[PBEsol] ordered Mg0.75Cd0.25Te (Cm): compression modulus = 38 GPa
[GLLB-SC] hexagonal lithium antimonide (P63/mmc): calculated direct gap Eg,dir = 2.703 eV; vs experiment: Li3Sb (Fm-3m): smallest direct gap = 3.1 eV (film, optical)
[PET-OMat-S (machine-learned potential)] rhombohedral aluminum carbide (R-3m), pressure: 8 GPa: direction-averaged lattice contribution to the thermal conductivity at 300 K = 30.19 W/m·K, κ_lat ⊥ c at 300 K = 33.41 W/m·K, κL,c(300 K) = 23.75 W/m·K, mean κ_lat of the monoisotopic crystal at T = 300 K = 30.25 W/m·K
[PBEsol] boron nitride (F-43m), pressure: 8 GPa: cell parameter a = 3.583 angstrom, calculated density = 3.582 g/cc, average nearest-neighbor distance = 1.552 angstrom, minimum distance from B to its nearest neighbors = 1.552 angstrom, maximum distance from B to its first-shell neighbors = 1.552 angstrom, volume change = -1.981 %; vs experiment: BN (cubic (zincblende), F-43m) at ambient pressure: density = 3.5 g/cm³ (X-ray lattice constant); BN (zincblende, F-43m) at ambient pressure: a = 3.615 Å (298 K)
[PBEsol] rock-salt hafnium carbide (Fm-3m), +1.5% strain applied along the [001] axis: bulk resistivity at room temperature = 14 μΩ·cm; vs experiment: unstrained HfC (Fm-3m): resistivity = 37 μΩ cm (298 K)
[PBEsol] cubic indium phosphide (F-43m), -2.4% strain applied along the [110] axis: calculated density = 4.831 g/cc, average nearest-neighbor distance = 2.529 angstrom, minimum distance from P to its nearest neighbors = 2.529 angstrom, maximum distance from P to its first-shell neighbors = 2.540 angstrom, average Poisson strain = 0.671 %; vs experiment: unstrained InP (F-43m): density = 4.79 g/cm³ (300 K)
[PBE+D3(BJ)] AlBP2 (P-4m2), at 10 GPa: hole effective mass mh* harmonically averaged over directions = 0.317 m₀
[PET-MAD-S 1.6 (machine-learned potential)] cubic boron arsenide, +3.6% strain applied along the [111] axis: lowest Γ-point phonon frequency excluding acoustic modes (imaginary reported as negative) = 632.3 cm-1, direction-averaged lattice contribution to the thermal conductivity at 300 K = 1024 W/m·K, κ_lat ⊥ c at 300 K = 1044 W/m·K, κL,c(300 K) = 983.3 W/m·K, mean κ_lat of the monoisotopic crystal at T = 300 K = 1166 W/m·K; vs experiment: BAs (zincblende, F-43m): thermal conductivity = 1000 W/(m K) (single crystal, grown by CVT with NH4I); unstrained BAs (zincblende, F-43m): thermal conductivity = 11.4 W/(cm K), thermal conductivity = 1300 W/(m K) (single crystal, 298 K, nearly defect-free)
[PBEsol] cubic strontium fluoride (Fm-3m): average volume per atom = 16 Å3/atom; vs experiment: volume = 16.26 Å³/atom (diffraction)
[PBEsol] B2 MgAg: compression modulus = 73 GPa; vs experiment: bulk modulus = 66 GPa
[PET-OMat-S (machine-learned potential)] ordered RuGe0.5Si0.5 (P4/mmm): lowest Γ-point phonon frequency excluding acoustic modes (imaginary reported as negative) = 95.14 cm-1
[PBEsol] body-centered cubic molybdenum: compression modulus = 282 GPa; vs experiment: bulk modulus = 261.2 GPa (bcc, polycrystal, 298 K)